{"compound": "SrCa3Rh", "space_group": "Pm-3m", "method": "DFT (PBEsol)", "density of states within about 0.2 eV of the Fermi level [states/eV per atom]": 0.858, "shear modulus (Hill average) [GPa]": 16.35, "Young's modulus (Hill average) [GPa]": 41.22, "elastic constant C11 [GPa]": 57.92, "elastic constant C12 [GPa]": 14.15, "elastic constant C44 [GPa]": 13.43}
{"compound": "gallium(II) sulfide", "space_group": "Pnnm", "method": "SCAN+rVV10", "volume [Å³/atom]": 22.1, "expt.": "GaS (P63/mmc): volume 21.57 Å³/atom (diffraction)"}
{"compound": "CuAg2Pd", "space_group": "I4/mmm", "method": "hybrid DFT (HSE06)", "calculated band gap [eV]": 0.00}
{"compound": "Cu2HgSnSTe3", "space_group": "Cm", "system": "at 1.5 GPa", "method": "PET-OMat-S (machine-learned potential)", "lowest optical phonon at the zone centre (negative if imaginary) [cm⁻¹]": 29.15}
{"compound": "ZrPd2Cd", "space_group": "Fm-3m", "method": "WC", "remark": "doubtful: it includes the strain energy of another functional's geometry", "formation energy [eV/atom]": -0.61}
{"compound": "MgIn5O8", "space_group": "F-43m", "method": "MACE-MPA-0 (machine-learned potential)", "Poisson's ratio (Hill average)": 0.310, "longitudinal speed of sound in a polycrystal [km/s]": 5.206, "transverse speed of sound in a polycrystal [km/s]": 2.734, "elastic Debye temperature [K]": 379.0}
{"compound": "Th2NAsO", "space_group": "P3m1", "system": "(0001) biaxial strain, ε∥ = +1.5%, ε⊥ = 0", "method": "DFT (r2SCAN)", "remark": "without LO-TO splitting", "highest zone-center phonon frequency [cm-1]": 486}
{"compound": "SrCdSn2O6", "space_group": "R3", "method": "DFT (PBEsol)", "remark": "doubtful", "hole mass (harmonic mean over directions) [m_e]": 2.156}
{"compound": "RbIn2TlSe4", "space_group": "P-6m2", "method": "DFT (r2SCAN)", "static dielectric constant": 18.7}
{"compound": "HfTaNb", "space_group": "I4mm", "method": "DFT (PBEsol)", "phonon-limited resistivity at 300 K [μΩ cm]": 40.7}
{"compound": "RbMgSbI6", "space_group": "P312", "method": "DFT (LDA)", "calculated smallest direct gap [eV]": 2.485}
{"compound": "Ti2Pd", "space_group": "Fmmm", "method": "EAM (force field)", "volume [Å³/atom]": 17.2, "expt.": "Ti2Pd (I4/mmm): volume 16.00 Å³/atom (diffraction)"}